First-principles data

Ni$_{2}$ScP$_{2}$ (P$\bar{3}$m1, No. 164) by r2SCAN (remark: doubtful: the average over energy may be far from the value at the Fermi level itself, and can even change the other way) -> near-Fermi-level density of states (DOS, window half-width ≈ 0.2 eV) 0.782 states/eV per atom
MgCeSn (I4/mmm), +2% biaxial strain in the (100) plane by LDA -> near-Fermi-level density of states (DOS, window half-width ≈ 0.2 eV) 3.459 states/eV per atom, DOS spin polarization near E$_{F}$ 77.13 %, largest local magnetic moment (spin contribution) 0.737 Bohr magnetons [measured: unstrained MgCeSn (Pnma): ordered moment = 1.45 μB (for Ce, 2 K, neutron powder diffraction)]
NiCuAl (Imm2) by optPBE-vdW -> near-Fermi-level density of states (DOS, window half-width ≈ 0.2 eV) 0.472 states/eV per atom, Fermi-surface average of v$_{F}$ 6.270 10⁵ m/s, ħω_p (directional average) 6.899 eV, ρ$_{0λ}$ averaged over transport directions 7.289 10⁻¹⁶ Ω m²
AlCuMo$_{2}$ (I4/mmm, No. 139) by AM05 -> near-Fermi-level density of states (DOS, window half-width ≈ 0.2 eV) 0.552 states/eV per atom, Fermi-surface average of v$_{F}$ 5.232 10⁵ m/s
Sn$_{8}$AuAg (C222, No. 21), biaxially strained by +2% in the (100) plane by r2SCAN+SOC (remark: doubtful) -> near-Fermi-level density of states (DOS, window half-width ≈ 0.2 eV) 0.426 states/eV per atom, energy difference ΔE with respect to the unstrained lattice 5.574 meV atom⁻¹
Nb$_{3}$ZrN$_{4}$ (I4/mmm, No. 139) by r2SCAN+SOC -> near-Fermi-level density of states (DOS, window half-width ≈ 0.2 eV) 0.455 states/eV per atom
eta-AuSn4 (Ccce), -1.5% uniaxial strain along [100] by MVS -> near-Fermi-level density of states (DOS, window half-width ≈ 0.2 eV) 0.368 states/eV per atom
NbSiAs (P4/nmm), -2% biaxial strain in the (110) plane by r2SCAN+rVV10 -> near-Fermi-level density of states (DOS, window half-width ≈ 0.2 eV) 0.178 states/eV per atom, energy difference ΔE with respect to the unstrained lattice 17.86 meV atom⁻¹, average in-plane stress (tensile positive) -9.043 GPa